Calculated properties

PBEsol gives rhombohedral Sn₃HfS₇Se in R3m, #160 a Voigt–Reuss–Hill shear modulus of 24.62 GPa, a Young's modulus (Voigt–Reuss–Hill average) of 61.10 GPa, an elastic modulus C11 of 74.51 GPa, an elastic modulus C12 of 21.79 GPa and an elastic modulus C13 of 19.73 GPa.
SOGGA predicts that monoclinic Sn₂Cd₂PAs₃ in C2, #5 has a Voigt–Reuss–Hill shear modulus of 24.41 GPa, a Young's modulus (Voigt–Reuss–Hill average) of 64.34 GPa, a polycrystalline Poisson's ratio ν (Hill average) of 0.318, a polycrystalline longitudinal sound velocity of 4.067 km s⁻¹, a polycrystalline shear wave velocity of 2.101 km s⁻¹ and a Debye temperature from elastic constants of 233.6 K.
SevenNet-l3i5 (machine-learned potential) predicts that hexagonal Rh₂Cr in P6₃/mmc, #194 has a Voigt–Reuss–Hill shear modulus of 68.01 GPa, a Young's modulus (Voigt–Reuss–Hill average) of 184.0 GPa, an elastic modulus C11 of 287.9 GPa, an elastic modulus C12 of 177.4 GPa, an elastic modulus C13 of 147.1 GPa and an elastic modulus C33 of 353.8 GPa.
PET-OMAD-S (machine-learned potential) predicts that monoclinic ordered In₀.₇₅Ga₀.₂₅S in Pm, #6 has a Voigt–Reuss–Hill shear modulus of 19.32 GPa, a Young's modulus (Voigt–Reuss–Hill average) of 47.74 GPa, a maximum zone-centre phonon frequency ω_max of the modelled cell of 335.1 cm-1, a mixing energy relative to InS and GaS in the Pnnm structure of 10.46 meV per atom, a polycrystalline Poisson's ratio ν (Hill average) of 0.235 and a polycrystalline longitudinal sound velocity of 3.328 km s⁻¹.
PET-OMAD-S+D3(BJ) (machine-learned potential) predicts that rhombohedral InRbO₂ in R3m, #160 has a Voigt–Reuss–Hill shear modulus of 44.89 GPa, a Young's modulus (Voigt–Reuss–Hill average) of 116.5 GPa, an elastic modulus C11 of 182.3 GPa, an elastic modulus C12 of 72.53 GPa, an elastic modulus C13 of 40.55 GPa and an elastic modulus C33 of 194.2 GPa.
PBEsol predicts that monoclinic Al₄N₃P in Cm, #8 has a Voigt–Reuss–Hill shear modulus of 77.22 GPa, a Young's modulus (Voigt–Reuss–Hill average) of 197.9 GPa, a polycrystalline Poisson's ratio ν (Hill average) of 0.282, a Vickers hardness predicted by an empirical model of 11.66 GPa and a polycrystalline longitudinal sound velocity of 9.234 km s⁻¹.
PBEsol predicts that tetragonal Ca₂LiSbO in P4/mmm, #123 has a Voigt–Reuss–Hill shear modulus of 48.31 GPa, a Young's modulus (Voigt–Reuss–Hill average) of 114.6 GPa, an elastic modulus C11 of 128.4 GPa, an elastic modulus C12 of 29.42 GPa and an elastic modulus C13 of 34.54 GPa.
PET-MAD-S 1.6 (machine-learned potential) predicts that triclinic GaInCaTe₂S₂ in P1, #1 has a Voigt–Reuss–Hill shear modulus of 12.88 GPa, a Young's modulus (Voigt–Reuss–Hill average) of 32.42 GPa, a polycrystalline Poisson's ratio ν (Hill average) of 0.259, a polycrystalline longitudinal sound velocity of 3.021 km s⁻¹, a polycrystalline shear wave velocity of 1.723 km s⁻¹ and a Debye temperature from elastic constants of 184.0 K.
SevenNet-0 (machine-learned potential) predicts that trigonal Sn₂Au₂MgSr in P3̄m1, #164 has a Voigt–Reuss–Hill shear modulus of 10.86 GPa, a Young's modulus (Voigt–Reuss–Hill average) of 30.42 GPa, an elastic modulus C11 of 85.68 GPa, an elastic modulus C12 of 62.23 GPa, an elastic modulus C13 of 35.97 GPa and an elastic modulus C33 of 51.75 GPa.
PET-OMat-S+D3(BJ) (machine-learned potential) gives rhombohedral AlGa₃As₃Sb in R3m, #160 a Voigt–Reuss–Hill shear modulus of 35.95 GPa, a Young's modulus (Voigt–Reuss–Hill average) of 90.34 GPa, an elastic modulus C11 of 116.3 GPa, an elastic modulus C12 of 37.81 GPa, an elastic modulus C13 of 30.48 GPa and an elastic modulus C33 of 126.6 GPa.
PET-OMAD-S (machine-learned potential) predicts that monoclinic ordered Sc₀.₅Al₀.₅N in C2/m, #12 has a Voigt–Reuss–Hill shear modulus of 82.23 GPa, a Young's modulus (Voigt–Reuss–Hill average) of 214.1 GPa, a polycrystalline Poisson's ratio ν (Hill average) of 0.302, a polycrystalline longitudinal sound velocity of 8.937 km s⁻¹, a polycrystalline shear wave velocity of 4.763 km s⁻¹ and a Debye temperature from elastic constants of 703.0 K.
MACE-MPA-0 (machine-learned potential) predicts that Sr3Sc2O5S in P4/mmm has a Voigt–Reuss–Hill shear modulus of 35.01 GPa, a Young's modulus (Voigt–Reuss–Hill average) of 94.46 GPa, an elastic modulus C11 of 176.1 GPa, an elastic modulus C12 of 98.36 GPa, an elastic modulus C13 of 60.90 GPa and an elastic modulus C33 of 156.6 GPa.
PET-MAD-S 1.6 (machine-learned potential) gives trigonal Nb₂BaF₆ in P3̄1m, #162 a Voigt–Reuss–Hill shear modulus of 27.96 GPa, a Young's modulus (Voigt–Reuss–Hill average) of 74.98 GPa, an elastic modulus C11 of 124.2 GPa, an elastic modulus C12 of 71.96 GPa, an elastic modulus C13 of 51.03 GPa and an elastic modulus C33 of 114.6 GPa.
r²SCAN gives epsilon-iron monosilicide a Voigt–Reuss–Hill shear modulus of 167.3 GPa, a Young's modulus (Voigt–Reuss–Hill average) of 408.9 GPa, a ΔE relative to the CsCl-type structure of -3.05 meV per atom, a polycrystalline Poisson's ratio ν (Hill average) of 0.222 and a polycrystalline longitudinal sound velocity of 8.470 km s⁻¹. As measured, FeSi (P213) has a shear modulus of 116.5 GPa (ultrasonic interferometry with synchrotron X-rays) and a Young's modulus of 310 GPa.
PET-OMat-S (machine-learned potential) gives tetragonal AlB₄P₄Sb in I4̄, #82 a Voigt–Reuss–Hill shear modulus of 94.13 GPa, a Young's modulus (Voigt–Reuss–Hill average) of 224.5 GPa, an elastic modulus C11 of 232.6 GPa, an elastic modulus C12 of 55.40 GPa, an elastic modulus C13 of 73.43 GPa and an elastic modulus C33 of 225.9 GPa.
HSE06 predicts that orthorhombic Mn₂GeSe₄ in Cmmm, #65 (remark: not the ground state) has a Voigt–Reuss–Hill shear modulus of 31.43 GPa, a Young's modulus (Voigt–Reuss–Hill average) of 78.32 GPa, a maximum site-projected spin moment of 4.535 Bohr magnetons, a polycrystalline Poisson's ratio ν (Hill average) of 0.246, a polycrystalline longitudinal sound velocity of 4.204 km s⁻¹ and a polycrystalline shear wave velocity of 2.440 km s⁻¹.
PET-OMAD-S (machine-learned potential) predicts that tetragonal ordered Sc₀.₅In₀.₅N in I4₁/amd, #141 has a Voigt–Reuss–Hill shear modulus of 108.7 GPa, a Young's modulus (Voigt–Reuss–Hill average) of 271.2 GPa, an elastic modulus C11 of 292.0 GPa, an elastic modulus C12 of 104.8 GPa, an elastic modulus C13 of 127.3 GPa and an elastic modulus C33 of 312.1 GPa.
PET-OMat-S (machine-learned potential) predicts that cubic GaNi₄Ta in F4̄3m, #216 has a Voigt–Reuss–Hill shear modulus of 71.06 GPa, a Young's modulus (Voigt–Reuss–Hill average) of 190.2 GPa, an elastic modulus C11 of 257.8 GPa, an elastic modulus C12 of 166.0 GPa, an elastic modulus C44 of 95.25 GPa and a polycrystalline Poisson's ratio ν (Hill average) of 0.339.
PET-OMat-S+D3(BJ) (machine-learned potential) predicts that LiTaO2 in P63/mmc has a Voigt–Reuss–Hill shear modulus of 102.7 GPa, a Young's modulus (Voigt–Reuss–Hill average) of 253.2 GPa, an elastic modulus C11 of 451.5 GPa, an elastic modulus C12 of 130.4 GPa, an elastic modulus C13 of 31.81 GPa and an elastic modulus C33 of 238.2 GPa.
PET-OMat-S (machine-learned potential) gives orthorhombic Al₄Cu₂CoIr in Cmm2, #35 a Voigt–Reuss–Hill shear modulus of 82.62 GPa, a Young's modulus (Voigt–Reuss–Hill average) of 210.8 GPa, a polycrystalline Poisson's ratio ν (Hill average) of 0.276, a polycrystalline longitudinal sound velocity of 5.887 km s⁻¹, a polycrystalline shear wave velocity of 3.277 km s⁻¹ and a Debye temperature from elastic constants of 460.7 K.
PBEsol gives tetragonal AlGaIn₂Sb₄ in P4̄m2, #115 a Voigt–Reuss–Hill shear modulus of 23.49 GPa, a Young's modulus (Voigt–Reuss–Hill average) of 60.24 GPa, an elastic modulus C11 of 81.17 GPa, an elastic modulus C12 of 22.98 GPa, an elastic modulus C13 of 35.21 GPa and an elastic modulus C33 of 65.88 GPa.
LDA gives tetragonal In₂GaAs₂Sb in I4̄m2, #119 a Voigt–Reuss–Hill shear modulus of 27.92 GPa, a Young's modulus (Voigt–Reuss–Hill average) of 72.39 GPa, an elastic modulus C11 of 101.1 GPa, an elastic modulus C12 of 30.34 GPa, an elastic modulus C13 of 46.54 GPa and an elastic modulus C33 of 83.83 GPa.
PET-OMat-S+D3(BJ) (machine-learned potential) predicts that rhombohedral In₂Zn₃Se₆ in R3, #146 has a Voigt–Reuss–Hill shear modulus of 21.51 GPa, a Young's modulus (Voigt–Reuss–Hill average) of 55.18 GPa, an elastic modulus C11 of 75.89 GPa, an elastic modulus C12 of 33.54 GPa, an elastic modulus C13 of 19.13 GPa and an elastic modulus C33 of 86.18 GPa.
SevenNet-l3i5 (machine-learned potential) predicts that monoclinic RhScLi₂O₄ in P2/m, #10 has a Voigt–Reuss–Hill shear modulus of 40.98 GPa, a Young's modulus (Voigt–Reuss–Hill average) of 109.3 GPa, a polycrystalline Poisson's ratio ν (Hill average) of 0.334, a polycrystalline longitudinal sound velocity of 5.904 km s⁻¹, a polycrystalline shear wave velocity of 2.949 km s⁻¹ and a Debye temperature from elastic constants of 458.0 K.
PBEsol predicts that Ba2AlNbO6 in Fm-3m has a Voigt–Reuss–Hill shear modulus of 103.8 GPa, a Young's modulus (Voigt–Reuss–Hill average) of 259.6 GPa, an elastic modulus C11 of 274.2 GPa, an elastic modulus C12 of 122.8 GPa and an elastic modulus C44 of 128.2 GPa.
PET-OMat-S (machine-learned potential) gives orthorhombic Al₃CuRu₂ in Cmmm, #65 a Voigt–Reuss–Hill shear modulus of 97.52 GPa, a Young's modulus (Voigt–Reuss–Hill average) of 245.4 GPa, a polycrystalline Poisson's ratio ν (Hill average) of 0.258, a polycrystalline longitudinal sound velocity of 6.467 km s⁻¹, a polycrystalline shear wave velocity of 3.691 km s⁻¹ and a Debye temperature from elastic constants of 514.1 K.
PET-OMAD-S (machine-learned potential) predicts that orthorhombic Au₅AgPtCd in Immm, #71 has a Voigt–Reuss–Hill shear modulus of 29.07 GPa, a Young's modulus (Voigt–Reuss–Hill average) of 82.18 GPa, a maximum zone-centre phonon frequency ω_max of the modelled cell of 170.6 cm-1, a mixing energy relative to Pt₂AgAu₅ and Cd₂AgAu₅ in the I4/mmm structure of -2.169 meV per atom, a polycrystalline Poisson's ratio ν (Hill average) of 0.414 and a polycrystalline longitudinal sound velocity of 3.378 km s⁻¹.
MACE-MPA-0 (machine-learned potential) gives monoclinic Al₃In₂P₄Sb in Cm, #8 a Voigt–Reuss–Hill shear modulus of 33.66 GPa, a Young's modulus (Voigt–Reuss–Hill average) of 88.12 GPa, a polycrystalline Poisson's ratio ν (Hill average) of 0.309, a Vickers hardness predicted by an empirical model of 5.083 GPa, a polycrystalline longitudinal sound velocity of 5.663 km s⁻¹ and a polycrystalline shear wave velocity of 2.978 km s⁻¹.
LDA gives rhombohedral YRb₃I₆ in R3̄, #148 a Voigt–Reuss–Hill shear modulus of 3.27 GPa, a Young's modulus (Voigt–Reuss–Hill average) of 9.12 GPa, an elastic modulus C11 of 28.06 GPa, an elastic modulus C12 of 17.61 GPa and an elastic modulus C13 of 9.96 GPa.
PET-OMAD-S (machine-learned potential) gives triclinic GaLuRb₂BrCl₅ in P1, #1 (remark: doubtful) a Voigt–Reuss–Hill shear modulus of 9.38 GPa, a Young's modulus (Voigt–Reuss–Hill average) of 24.59 GPa, a maximum zone-centre phonon frequency ω_max of the modelled cell of 243.3 cm-1, a polycrystalline Poisson's ratio ν (Hill average) of 0.311, a polycrystalline longitudinal sound velocity of 3.055 km s⁻¹ and a polycrystalline shear wave velocity of 1.600 km s⁻¹.
MACE-MPA-0 (machine-learned potential) predicts that orthorhombic Zn₄YBa in Immm, #71 (remark: doubtful: it relaxed to a cell whose proportions differ from the given one's by over 8%) has a Voigt–Reuss–Hill shear modulus of 17.12 GPa, a Young's modulus (Voigt–Reuss–Hill average) of 44.77 GPa, a polycrystalline Poisson's ratio ν (Hill average) of 0.308, a polycrystalline longitudinal sound velocity of 3.327 km s⁻¹, a polycrystalline shear wave velocity of 1.754 km s⁻¹ and a Debye temperature from elastic constants of 201.7 K.
SevenNet-l3i5 (machine-learned potential) gives tetragonal Pd₃Pt₂ in I4/mmm, #139 a Voigt–Reuss–Hill shear modulus of 57.09 GPa, a Young's modulus (Voigt–Reuss–Hill average) of 155.9 GPa, an elastic modulus C11 of 301.8 GPa, an elastic modulus C12 of 110.3 GPa, an elastic modulus C13 of 169.1 GPa and an elastic modulus C33 of 233.1 GPa.